{"compound": "CrGaB₂O₆", "space_group": "R3̄", "method": "WC", "largest single-site spin moment (m_max) [Bohr magnetons]": 2.684, "magnetocrystalline anisotropy energy E_MCA (positive favors an easy axis) [meV per atom]": -0.007, "E_MCA/V (easy axis positive) [MJ/m³]": -0.131, "atomic orbital magnetic moment (most magnetic element) [Bohr magnetons]": -0.037}
{"compound": "manganese tribromide (MnBr₃)", "space_group": "R3̄", "system": "AFM, alternating (101̄0) planes", "method": "rev-vdW-DF2", "largest single-site spin moment (m_max) [Bohr magnetons]": 3.610, "E − E_FM (FM-initialized reference) [meV per Mn atom]": -76.14}
{"compound": "chromium nitride (CrN)", "space_group": "I4/mmm", "system": "ε_biax = -1% in the (110) plane", "method": "HSE", "largest single-site spin moment (m_max) [Bohr magnetons]": 2.713, "experimental value": "unstrained CrN (phase not stated): ordered moment 2.4 μB (for Cr, 77 K)"}
{"compound": "Ag₂FeCuP₂O₈", "space_group": "P4̄", "method": "HSE", "remark": "doubtful: it relaxed to a cell whose proportions differ from the given one's by over 8%", "largest single-site spin moment (m_max) [Bohr magnetons]": 3.540}
{"compound": "ilmenite-type nickel titanate", "method": "r2SCANh", "largest single-site spin moment (m_max) [Bohr magnetons]": 1.699, "experimental value": "ordered moment 2.25 μB (powder, for Ni, neutron diffraction)"}
{"compound": "CoC₄N₂H₄I₂", "space_group": "Cmmm", "method": "HISS", "largest single-site spin moment (m_max) [Bohr magnetons]": 0.882}
{"compound": "MnBAsO", "space_group": "Pmc2₁", "method": "HSE12", "largest single-site spin moment (m_max) [Bohr magnetons]": 4.329}
{"compound": "K2BaMnV2O8", "space_group": "P-3m1", "method": "HSE12", "largest single-site spin moment (m_max) [Bohr magnetons]": 4.573}
{"compound": "CsTiSe2", "space_group": "C2/c", "system": "-2% biaxial strain in the (100) plane", "method": "HSE", "largest single-site spin moment (m_max) [Bohr magnetons]": 0.902, "strain energy [meV per atom]": 3.725, "half-trace of the in-plane stress tensor (compression negative) [GPa]": -0.753}
{"compound": "KFeO₆Br", "space_group": "P312", "system": "at p = 5 GPa", "method": "SCAN+rVV10", "largest single-site spin moment (m_max) [Bohr magnetons]": 1.673}
{"compound": "cesium rubidium rhodium oxide Cs₃RbRhO₄", "space_group": "Cm", "system": "+3.6% shear deformation between [010] and [100]", "method": "r²SCAN", "largest single-site spin moment (m_max) [Bohr magnetons]": 1.625, "strain energy [meV per atom]": 1.071, "shear stress σ_s [GPa]": 0.391}
{"compound": "BiCrCl6", "space_group": "C2", "method": "r2SCAN+rVV10", "largest single-site spin moment (m_max) [Bohr magnetons]": 2.804}
{"compound": "barium titanium indium oxide BaTi₂InO₆", "space_group": "Cm", "method": "AM05", "largest single-site spin moment (m_max) [Bohr magnetons]": 0.486}
{"compound": "silver cobalt iodide Ag₂CoI₄", "space_group": "P4̄2m", "system": "parallel (FM) spin order", "method": "HSE", "largest single-site spin moment (m_max) [Bohr magnetons]": 2.618}
{"compound": "barium iridium rhodium oxide BaIrRhO₆", "space_group": "P3̄1m", "method": "HSE", "largest single-site spin moment (m_max) [Bohr magnetons]": 0.043}
{"compound": "AgNiI4", "space_group": "C2", "system": "+1.5% shear strain between [010] and [100]", "method": "GGA-PBEsol", "largest single-site spin moment (m_max) [Bohr magnetons]": 1.114, "strain energy [meV per atom]": 0.108, "shear stress σ_s [GPa]": 0.088}
{"compound": "TiFe2Si", "space_group": "Fm-3m", "system": "on the lattice of TiFe2Ge", "method": "SCAN", "largest single-site spin moment (m_max) [Bohr magnetons]": 0.000}
{"compound": "cesium hexafluoroosmate(V) (CsOsF₆)", "space_group": "R3̄m", "system": "uniaxial strain ε = +1% along [11̄00]", "method": "HSE", "largest single-site spin moment (m_max) [Bohr magnetons]": 2.353, "strain energy [meV per atom]": -0.040, "uniaxial stress (tension positive) [GPa]": 0.189}
{"compound": "ruthenium silver fluoride RuAgF₆", "space_group": "P3̄1c", "method": "r2SCAN+D3(BJ)", "largest single-site spin moment (m_max) [Bohr magnetons]": 1.789}
{"compound": "RaCrS2", "space_group": "P4/nmm", "system": "spins alternating (100) planes", "method": "DFT-LDA", "largest single-site spin moment (m_max) [Bohr magnetons]": 3.321}
{"compound": "CmCl₃", "space_group": "P6₃/m", "system": "+1.2% shear deformation between [112̄0] and [11̄00]", "method": "PBEsol+U", "largest single-site spin moment (m_max) [Bohr magnetons]": 6.770, "strain energy [meV per atom]": 0.194, "shear stress σ_s [GPa]": 0.207}
{"compound": "tin vanadium sulfide SnV₂S₆", "space_group": "C2/m", "system": "FM state", "method": "HSE06+D3(BJ)", "largest single-site spin moment (m_max) [Bohr magnetons]": 1.277}
{"compound": "AlB2-type manganese diboride", "space_group": "P6/mmm", "system": "+3.38% shear deformation between [11̄00] and [0001]", "method": "HISS", "remark": "doubtful: the result may have an error that comes from the set-up or the analysis", "largest single-site spin moment (m_max) [Bohr magnetons]": 3.633, "experimental value": "unstrained MnB2 (P6/mmm): ordered moment 2.6 μB (for Mn, 77 K)"}
{"compound": "chromium rhodium selenide CrRh₂Se₄", "space_group": "C2/m", "system": "UUD spin structure", "method": "HSE", "largest single-site spin moment (m_max) [Bohr magnetons]": 3.366}
{"compound": "EuFCl", "space_group": "P4/nmm", "system": "uniaxial strain ε = -1% along [001]", "method": "TASK", "largest single-site spin moment (m_max) [Bohr magnetons]": 6.627}
{"compound": "TlAgMnSnI₆", "space_group": "R3", "method": "WC", "largest single-site spin moment (m_max) [Bohr magnetons]": 4.340}
{"compound": "SrBiFeSnO₆", "space_group": "R3", "system": "using the SrBiFeTiO₆ cell parameters", "method": "TASK", "largest single-site spin moment (m_max) [Bohr magnetons]": 4.238}
{"compound": "HgMn₃Se₃Te", "space_group": "P3m1", "system": "FM state", "method": "DFT-LDA", "largest single-site spin moment (m_max) [Bohr magnetons]": 4.836}
{"compound": "BaSrFe2O6", "space_group": "P4/mmm", "system": "spins 120° spiral", "method": "GGA-PBEsol", "largest single-site spin moment (m_max) [Bohr magnetons]": 2.778}
{"compound": "β-oxygen (O)", "method": "LDA+SOC", "largest single-site spin moment (m_max) [Bohr magnetons]": 0.802, "maximum absolute local orbital moment [Bohr magnetons]": 0.000}
{"compound": "Eu₂O₂Se", "space_group": "P3̄m1", "system": "using the Eu₂O₂S cell parameters", "method": "HSE", "largest single-site spin moment (m_max) [Bohr magnetons]": 5.911}
{"compound": "scandium nickel oxide ScNiO₃", "space_group": "Pnma", "system": "FM state", "method": "TASK", "largest single-site spin moment (m_max) [Bohr magnetons]": 0.904}